{"formula": "Ca₂Cu₅O₇", "sg": "P2/m, #10", "xc": "r²SCAN+U+rVV10", "calculated density [g/cm³]": 5.14, "energy relative to competing phases [meV per atom]": 65}
{"formula": "Ba2Mn3Sb2O2", "sg": "I4/mmm", "xc": "DFT-r2SCAN", "calculated band gap [eV]": 0.00}
{"formula": "Ba₂CaY₂C₃", "sg": "P2₁/m, #11", "xc": "DFT-r2SCAN", "remark": "the magnetic order is undecided", "largest site-resolved magnetic moment [Bohr magnetons]": 0.11, "μ_0M [T]": 0.00, "modulus of the electron spin polarization P(E_F) [%]": 0.00}
{"formula": "PdAl₂O₄", "sg": "C2/m, #12", "xc": "DFT-r2SCAN", "ΔH_f [eV/atom]": -2.47}
{"formula": "InGa₂Ge₃", "sg": "P6/mmm, #191", "xc": "DFT-r2SCAN", "calculated density [g/cm³]": 6.57, "energy relative to competing phases [meV per atom]": 245, "crystal binding energy relative to isolated atoms [eV/atom]": 3.04, "DOS(E_F) [per eV per atom]": 0.41}
{"formula": "Sr₃ThFe₄Sn₁₂", "sg": "Pm3̄n, #223", "xc": "DFT-r2SCAN", "calculated density [g/cm³]": 7.44, "energy relative to competing phases [meV per atom]": 195, "crystal binding energy relative to isolated atoms [eV/atom]": 3.62, "DOS(E_F) [per eV per atom]": 0.50}
{"formula": "CrSnSeO4", "sg": "P-1", "xc": "r²SCAN+U+rVV10", "largest site-resolved magnetic moment [Bohr magnetons]": 2.38, "μ_0M [T]": 0.00, "energy advantage of parallel spin alignment over the best alternative arrangement [meV per magnetic atom]": -57}
{"formula": "Y₂CuHfO₆", "sg": "P2₁/c, #14", "xc": "DFT-r2SCAN", "largest site-resolved magnetic moment [Bohr magnetons]": 0.55, "μ_0M [T]": 0.00, "energy advantage of parallel spin alignment over the best alternative arrangement [meV per magnetic atom]": -106}
{"formula": "Ga₂O₃", "sg": "Im3̄m, #229", "observed": "Ga2O3 (C2/m): band gap = 4.9 eV (bulk)", "xc": "DD-RSH-CAM with spin-orbit coupling", "calculated band gap [eV]": 4.57}
{"formula": "Eu3Dy2Si3", "sg": "I4/mcm", "xc": "DFT-r2SCAN", "average volume per atom [Å^3/atom]": 26.4}
{"formula": "SrMn3HfN5", "sg": "Cmcm", "xc": "DFT-r2SCAN", "ΔH_f [eV/atom]": -0.96}
{"formula": "Pt₇Al₃O₆", "sg": "P3̄m1, #164", "xc": "DFT-r2SCAN", "ΔH_f [eV/atom]": -1.61}
{"formula": "BaBi₃Te₃IF₄", "sg": "P3m1, #156", "xc": "DFT-HSE06", "calculated band gap [eV]": 1.82}
{"formula": "Sb₂SiSe₅", "sg": "P3̄m1, #164", "xc": "r²SCAN+rVV10", "calculated density [g/cm³]": 5.63, "energy relative to competing phases [meV per atom]": 206, "crystal binding energy relative to isolated atoms [eV/atom]": 3.15, "DOS(E_F) [per eV per atom]": 0.15}
{"formula": "PtAs₂O₆", "sg": "P3̄1m, #162", "xc": "DFT-r2SCAN", "remark": "with a gain too small to trust", "spin rotation per unit length along the spiral propagation direction [° per nm]": 510, "spin-spiral wavelength λ [angstrom]": 7, "canting angle from collinear alignment of the spin spiral's closest spins that rotate relative to each other [degrees]": 61}
{"formula": "Zn₂Ga₃Ge₂", "sg": "R3̄m, #166", "case": "NSP calculation", "xc": "DFT-r2SCAN", "average volume per atom [Å^3/atom]": 19.5}
{"formula": "ZrNb3Fe8", "sg": "P-3m1", "case": "(10-11) surface", "xc": "DFT-r2SCAN", "E_surf [J/m2]": 2.59}
{"formula": "Al₃O₄(OH)", "sg": "Cc, #9", "xc": "the RPA on the volume (on r²SCAN's orbitals)", "RPA atomic volume [Å^3/atom]": 7.93}
{"formula": "NiCoSnO₅", "sg": "Cc, #9", "xc": "r²SCAN+U+rVV10", "average volume per atom [Å^3/atom]": 10.6}
{"formula": "stannite-type Cu₂CoGeS₄", "xc": "DFT-r2SCAN", "magnetization M [μ_B/atom]": 0.00}
{"formula": "BaMnSbSe4", "sg": "Pnnm", "xc": "PET-OMat, harmonic, on a structure that the potential relaxed and DFT didn't", "minimum optical mode frequency at Γ from a machine-learning force field (MLFF, imaginary modes negative) [cm⁻¹]": 30, "MLIP highest zone-center phonon frequency without the non-analytical correction [cm⁻¹]": 238, "lowest phonon frequency at cell-doubling wavevectors from a machine-learning potential (negative if imaginary) [cm⁻¹]": 15, "largest imaginary phonon frequency from a machine-learning potential (given as negative, 0 if none) [cm⁻¹]": 0, "highest phonon wavenumber calculated with a machine-learning force field [cm⁻¹]": 244, "mean phonon frequency ⟨ω⟩ (MLIP) [cm⁻¹]": 113}
{"formula": "Sc2GeSe5", "sg": "P-1", "xc": "r²SCAN+rVV10", "ΔH_f [eV/atom]": -1.27}
{"formula": "BaNi₂TiO₆", "sg": "P1, #1", "xc": "r²SCAN+U", "average volume per atom [Å^3/atom]": 12.3}
{"formula": "BiSbSe₄", "sg": "I4₁/acd, #142", "xc": "r²SCAN+rVV10", "calculated density [g/cm³]": 5.99, "energy relative to competing phases [meV per atom]": 179, "crystal binding energy relative to isolated atoms [eV/atom]": 2.82}
{"formula": "Cs₂SnI₄Cl₂", "sg": "I4/mmm, #139", "xc": "DFT-r2SCAN", "calculated band gap [eV]": 0.89}
{"formula": "MnAs₂O₄", "sg": "P4₂/mbc, #135", "xc": "HSEsol", "ΔH_f [eV/atom]": -1.49}
{"formula": "VO₂F", "sg": "P1, #1", "xc": "DFT-r2SCAN", "average volume per atom [Å^3/atom]": 11.7}
{"formula": "YNiO(BO3)", "sg": "Pnma", "xc": "r²SCAN+U", "ΔH_f [eV/atom]": -2.71}
{"formula": "LaSnTaO₆", "sg": "P2₁/c, #14", "xc": "r²SCAN+rVV10", "ΔH_f [eV/atom]": -3.02}
{"formula": "tetradymite-type Sb₂Te₂Se", "observed": "volume = 30.32 Å³/atom (302 K, diffraction)", "xc": "r²SCAN+D4", "average volume per atom [Å^3/atom]": 31.3}
{"formula": "GeSeS₃", "sg": "R3̄m, #166", "xc": "r²SCAN+rVV10", "calculated density [g/cm³]": 3.36, "energy relative to competing phases [meV per atom]": 292, "crystal binding energy relative to isolated atoms [eV/atom]": 3.15, "DOS(E_F) [per eV per atom]": 0.40}
{"formula": "Mg₂ZrAu", "sg": "P3̄, #147", "xc": "DFT-r2SCAN", "magnetization M [μ_B/atom]": 0.00}